Calculated properties

[vdW-DF-C09] NbTa3N4O4 [Cm], (001) biaxial strain, ε∥ = +3%, ε⊥ = 0 (remark: doubtful): hole eff. mass (directional harmonic avg.) = 2.114 mₑ
[LDA (VWN)] rhombohedral MoS2, strained +2.25% in shear between [0001] and [11-20]: hole eff. mass (directional harmonic avg.) = 0.686 mₑ; vs measured: unstrained MoS2 (2H, P63/mmc): hole mass 0.8 m_e (in the basal plane, 20 K, ARPES)
[DFT-PBE] CsCdClI2 [Pmmm] (remark: doubtful): hole eff. mass (directional harmonic avg.) = 0.624 mₑ
[r2SCAN+D3(BJ)] CdK2H2Br2 [P4/mmm]: hole eff. mass (directional harmonic avg.) = 0.500 mₑ
[DFT-PBEsol] MoWO6 [Amm2], 3 GPa (remark: doubtful): hole eff. mass (directional harmonic avg.) = 1.755 mₑ
[DFT-PBE] TiSiO4 [P321]: hole eff. mass (directional harmonic avg.) = 1.475 mₑ
[DFT (r2SCAN)] Hf2ScKO6 [Pmm2] (remark: doubtful): hole eff. mass (directional harmonic avg.) = 2.202 mₑ
[DFT-PBEsol] cubic perovskite SnCaO3 (remark: doubtful): hole eff. mass (directional harmonic avg.) = 0.996 mₑ
[DFT-PBE] NbTaLi2O6 [R3], -1.6% uniaxial strain parallel to [0001]: hole eff. mass (directional harmonic avg.) = 2.063 mₑ, E_strained − E_unstrained = 1.888 meV per atom, σ (uniaxial, tension positive) = -3.244 GPa
[DFT (LDA)] AlIn2Sc3N6 [C2/m] (remark: doubtful): hole eff. mass (directional harmonic avg.) = 0.661 mₑ
[DFT-PBEsol] Al3P2As [Imm2]: hole eff. mass (directional harmonic avg.) = 0.308 mₑ, VRH shear modulus G = 43.61 GPa, aggregate Young's modulus Y (VRH) = 111.1 GPa, polycrystalline Poisson's ratio ν (Hill average) = 0.274, HV (empirical estimate) = 6.585 GPa
[rVV10] AlB3N4 [C2/m], (001)-plane biaxial strain: -0.5% (remark: doubtful: the cell may not be fully relaxed): hole eff. mass (directional harmonic avg.) = 1.784 mₑ, E_strained − E_unstrained = 0.886 meV per atom
[DFT (r2SCAN)] RbKMg2F6 [Fm-3m] (remark: doubtful): hole eff. mass (directional harmonic avg.) = 2.526 mₑ
[PBE+D3] BiSb3Se3Te3 [R3m], -0.8% uniaxial strain parallel to [100] (remark: doubtful: the gap is so narrow that the bands may be inverted): hole eff. mass (directional harmonic avg.) = 0.107 mₑ
[DFT (LDA)] Mg3HgS2Se2 [Pmm2] (remark: doubtful): hole eff. mass (directional harmonic avg.) = 0.479 mₑ
[TPSS] MgSiSb2O8 [Amm2] (remark: doubtful): hole eff. mass (directional harmonic avg.) = 2.058 mₑ